Calculated properties

Formula, Space group, Method, Elastic stiffness coefficient c44 [GPa], νH, Longitudinal wave velocity of the polycrystalline aggregate [km s⁻¹], Polycrystalline shear wave velocity [km s⁻¹], Elastic-constant Debye temperature TD [K], experiment
LiTiPb2O6, R3, SevenNet-0 (machine-learned potential), 33.97, 0.206, 3.735, 2.272, 317.9, -
Gd4Rb3CsSe8, "R-3m, rhombohedral", MACE-MPA-0 (machine-learned potential), 19.57, 0.235, 3.470, 2.041, 210.7, -
Pt, R-3m, PET-OMat-S (machine-learned potential), 26.59, 0.425, 3.796, 1.372, 185.4, "Pt (Fm-3m): longitudinal speed of sound = 3.96 km/s (298 K), transverse speed of sound = 1.67 km/s (298 K), Debye temperature = 237 K (compiled low-temperature limit); Pt (phase not stated): Poisson's ratio = 0.39 (293 K, isotropic solid)"
Be2Cd3Te5, "R3m, rhombohedral", SevenNet-l3i5 (machine-learned potential), 13.05, 0.335, 3.313, 1.649, 175.5, -
W5Mo4, "P-3m1, trigonal", PET-OMAD-S (machine-learned potential), 113.0, 0.329, 5.240, 2.646, 353.9, -
TiCdCu2Te4, "I-42m, tetragonal", PET-OMat-S (machine-learned potential), 15.05, 0.381, 3.363, 1.474, 160.3, -
PbGe2Se2Te, "P3m1, trigonal", MACE-MPA-0 (machine-learned potential), 3.94, 0.369, 2.571, 1.171, 130.8, -
La2Ir3CuZn4, P-4m2, DFT-PBEsol, 29.20, 0.392, 3.845, 1.619, 208.2, -